r2SCAN+D3 gives Na2IrO3 (C2/m) a volume of 11.1 Å³/atom.
r2SCAN0 predicts that FeSiO3 (ferrous metasilicate) (Pbca) has a volume of 10.8 Å³/atom. In experiments on it, the volume is 10.94 Å³/atom (diffraction).
LDA gives bixbyite lanthanum oxide a volume of 17.5 Å³/atom. Measurements on it find a volume of 18.62 Å³/atom (diffraction).
vdW-DF3-opt2 predicts that B2 ScCu has a volume of 16.8 Å³/atom. When it is measured, the volume is 17.26 Å³/atom (diffraction).
HSE06 gives senarmontite (antimony trioxide) a volume of 19.0 Å³/atom. In the lab, it shows a volume of 17.17 Å³/atom (diffraction).
LDA predicts that half-Heusler LiCdP has a volume of 17.7 Å³/atom.
PET-OMat (a learned potential that was trained on PBE), at its own relaxed structure and not DFT's predicts that FeB-type YPt has a volume of 22.3 Å³/atom.
RPBE gives 3R-cuprous ferrite a volume of 12.0 Å³/atom. In experiments on it, the volume is 11.41 Å³/atom (diffraction).
r2SCAN+D3 gives DyVO4 (dysprosium vanadate) (I41/amd) a volume of 13.1 Å³/atom. In the lab, it shows a volume of 13.42 Å³/atom (diffraction).
HSE06 gives Zn2Te3O8 (C2/c) a volume of 15.2 Å³/atom. In the lab, it shows a volume of 14.82 Å³/atom (diffraction).
optB86b-vdW predicts that rock-salt ytterbium phosphide has a volume of 21.6 Å³/atom. As measured, it has a volume of 21.39 Å³/atom (diffraction).
optB86b-vdW gives monoclinic copper(II) fluoride a volume of 11.8 Å³/atom. As measured, it has a volume of 11.57 Å³/atom (diffraction).